Calculated properties

When a neutral Bi vacancy in Nb6BiSb (Pm-3) (32-atom cell) is calculated with PBE, the near-Fermi-level density of states (DOS, window half-width ≈ 0.4 eV) is 0.887 states/eV per atom.

When Sb incorporated on the Se sublattice in chalcopyrite GaAgSe₂ (6.25% Sb) is calculated with PBEsol, the largest local magnetic moment (spin contribution) is 0.167 Bohr magnetons.

We ran PBE on a neutral vacancy on the Si sublattice in fluorite-type CoSi₂ (Fm-3m) (24-atom cell) and found that its mean outward displacement of first-shell atoms from the defect site is -0.011 Å and its maximum host-atom displacement is 0.012 Å.

We ran rev-vdW-DF2 on a sheet of BN (P-6m2) (1 layer) and found that its ionization potential is 5.97 eV.

We ran PBE on the Al₂CuIr(110) surface (Cmme) (8.7 Å film) and found that its surface energy σ is 1.58 J/m².

When the Au(100) surface (I4/mmm) (15.2 Å film) is calculated with MACE-MPA-0 (machine-learned potential), the surface energy σ is 0.98 J/m². In experiments on Au (Fm-3m), the mean surface energy is 1.41 J/m² (near melting point).

When spinel In₂CdO₄ is calculated with r2SCAN, the volume is 13.9 Å3/atom. Experiment gives it a volume of 13.75 Å³/atom (diffraction).

We ran r²SCANh on a neutral vacancy on the Ge sublattice (site 1 of 2) in ScGe₂NbO₈ (I-4) (24-atom cell) (remark: doubtful) and found that its calculated maximum gap around the Fermi energy is 1.690 eV.

We ran AM05 on ZnK₃H₅ (I4/mcm) and found that its calculated maximum gap around the Fermi energy is 3.599 eV and its calculated energy gap between occupied and unoccupied states is 3.599 eV.

When WMoSTeSe2 (Pm) is calculated with PET-OMAD-S+D3(BJ) (machine-learned potential), the volume is 19.4 Å3/atom.

We ran PBEsol on Cl incorporated on the S sublattice (site 1 of 3) in SnGeS₃Se (P1) (1 in 18) and found that its energy of substitution is 0.11 eV.

We ran PBEsol on the NbTiHfN₃(010) surface (Imm2) (8.7 Å film) and found that its average nearest-neighbour interatomic distance is 2.120 Å, its distance between the top and bottom atomic planes of the slab is 6.771 Å and its shortest interatomic distance is 2.069 Å.